DFT results

Formula  Symmetry  System  measured  Method  Remark  Result
Au4MnO4  I-42m  uniaxially strained by -0.75% along [001]  -  PBE  -  density of states within about 0.2 eV of the Fermi energy 0.413 states/eV per atom; degree of spin polarisation around EF 58.32 %; highest spin moment of any atom 0.618 Bohr magnetons; ΔE vs. the undeformed cell 0.230 meV/atom; σ (uniaxial, tension positive) -0.411 GPa
rock-salt NbN  -  lattice parameters set to ZrN values  -  PBE+SOC  -  density of states within about 0.2 eV of the Fermi energy 0.599 states/eV per atom; mean Fermi speed 7.071 10⁵ m/s
KTiOSe  Pmm2  lattice parameters set to RbTiOSe values  -  vdW-DF2  -  density of states within about 0.2 eV of the Fermi energy 0.409 states/eV per atom; mean Fermi speed 1.575 10⁵ m/s; degree of spin polarisation around EF 91.62 %; highest spin moment of any atom 0.943 Bohr magnetons
Pt2GeSi  P21/m  +0.5% biaxial strain in the (001) plane  -  LDA  -  density of states within about 0.2 eV of the Fermi energy 0.251 states/eV per atom
ScP2S4Cl  P4/mmm  -  -  PBEsol  -  density of states within about 0.2 eV of the Fermi energy 0.279 states/eV per atom
Sn5SSe4  Immm  lattice parameters set to Ge5SSe4 values  -  r²SCAN  -  density of states within about 0.2 eV of the Fermi energy 0.071 states/eV per atom
Zn3P2  Pn-3m  -  -  r²SCAN  -  density of states within about 0.2 eV of the Fermi energy 0.084 states/eV per atom
CuInSn  I4mm  at a pressure of 2 GPa  -  r²SCAN  doubtful  density of states within about 0.2 eV of the Fermi energy 0.449 states/eV per atom; mean Fermi speed 9.854 10⁵ m/s
FePt2Ni  P4/mmm  -  -  PBEsol  -  density of states within about 0.2 eV of the Fermi energy 0.901 states/eV per atom; mean Fermi speed 3.397 10⁵ m/s; degree of spin polarisation around EF -56.62 %; highest spin moment of any atom 3.100 Bohr magnetons
TiWPtCu  P4mm  -  -  RPBE  -  density of states within about 0.2 eV of the Fermi energy 1.128 states/eV per atom; mean Fermi speed 1.885 10⁵ m/s
cubic SrRuO3  -  at a pressure of 12 GPa  SrRuO3 (Pnma) at ambient pressure: ordered moment 1.4 μB (for Ru, neutron powder diffraction)  PBE  not the ground state  density of states within about 0.2 eV of the Fermi energy 0.479 states/eV per atom; degree of spin polarisation around EF 0.29 %; highest spin moment of any atom 0.895 Bohr magnetons
Na5PF2  P4/mmm  at a pressure of 6 GPa  -  PBE+D3(BJ)  doubtful  density of states within about 0.2 eV of the Fermi energy 0.101 states/eV per atom
BaLaCo2O6  P4/mmm  no spin  -  PBEsol  -  density of states within about 0.2 eV of the Fermi energy 1.061 states/eV per atom
MnP-type NiSi  Pnma  +1% uniaxial strain along [001]  -  PBE  -  density of states within about 0.2 eV of the Fermi energy 0.300 states/eV per atom; ΔE vs. the undeformed cell 0.609 meV/atom; σ (uniaxial, tension positive) 1.307 GPa
Pd2Ni2SiGe3  Pm  -  -  r²SCAN  -  density of states within about 0.2 eV of the Fermi energy 0.345 states/eV per atom
ZrMoS4  P-6m2  uniaxially strained by +0.75% along [11-20]  -  PBE+D3(BJ)  doubtful  density of states within about 0.2 eV of the Fermi energy 0.170 states/eV per atom